Calculated properties

We ran SCAN on Cu2AgSn in Fm-3m (+2.25% biaxial strain in the (001) plane) and found that its electronic density of states near the Fermi level (within about 0.2 eV) is 0.215 states/eV per atom and its mean magnitude of the group velocity on the Fermi surface is 12.38 10⁵ m/s.
We ran PET-OMat-S (machine-learned potential) on CdMnS₂ in Cm, monoclinic and found that its polycrystalline shear modulus in the Voigt-Reuss-Hill approximation is 15.59 GPa and its Young's modulus E in the Hill approximation is 42.79 GPa.
We ran SevenNet-l3i5+D3(BJ) (machine-learned potential) on CdHg₂Zn₃S₆ in Cm, monoclinic and found that its V/N is 22.5 Å³/atom.
We ran PBEsol on ferroelectric LiNbO₃ ((112̄0) in-plane biaxial strain of -3%) and found that its perpendicular strain ε_⊥ along the (112̄0) normal is 2.012 %.
When Ti₂NbN₃ in P3̄m1, trigonal is calculated with PBE (remark: doubtful: it includes the strain energy of another functional's geometry), the ΔE_f is -1.48 eV atom⁻¹.
We ran LAK on SnPtTe₄ in P2/m, monoclinic (-2.4% [010] uniaxial strain) and found that its electronic density of states near the Fermi level (within about 0.2 eV) is 0.305 states/eV per atom.
We ran PBE on CoFe in P6̄m2, hexagonal (under +4.5% shear between [0001] and [112̄0]) (remark: not the ground state) and found that its electronic density of states near the Fermi level (within about 0.2 eV) is 1.516 states/eV per atom, its DOS spin polarization near E_F is -69.98 %, its maximum spin magnetic moment on a single atom is 2.439 μB, its energy difference ΔE with respect to the unstrained lattice is 1.325 meV atom⁻¹ and its tangential stress is 0.606 GPa. Measurements on unstrained Fe0.5Co0.5 (alloy) find an ordered moment of 2.9 μB (for Fe, neutron diffraction).
When zincblende CdS in F4̄3m, cubic (external pressure of 2 GPa) is calculated with PBEsol, the lattice constant a is 5.774 Å, the calculated density is 4.984 g cm⁻³, the mean nearest-neighbor separation is 2.500 Å, the shortest S nearest-neighbour distance is 2.500 Å, the largest S–ligand distance in the first coordination shell is 2.500 Å and the volumetric change is -3.061 %. Experiment gives CdS (cubic, F-43m) at ambient pressure a = 5.82 Å (X-ray diffraction) and a density of 4.82 g/cm³.
When TiCrRuN₃ in P3m1, trigonal (external pressure of 6 GPa) is calculated with PBEsol, the V/N is 9.2 Å³/atom.
We ran LDA on ordered Sn₀.₂Si₀.₈C in Imm2, orthorhombic ((001) in-plane biaxial strain of +0.5%) and found that its theoretical energy gap is 0.95 eV.
When ordered Li₂Zr₀.₅Ti₀.₅SiO₅ in P4mm, tetragonal ((001) in-plane biaxial strain of -1.2%) is calculated with PBEsol, the directionally averaged hole effective mass (harmonic mean) is 1.555 mₑ, the energy difference ΔE with respect to the unstrained lattice is 1.847 meV atom⁻¹ and the mean in-plane stress σ_∥ (positive = tensile) is -2.337 GPa.
When LaScO₃ in P3m1, trigonal is calculated with HSEsol, the theoretical energy gap is 5.05 eV. In the lab, LaScO3 (Pnma) shows a band gap of 6.0 eV (onset of optical conductivity).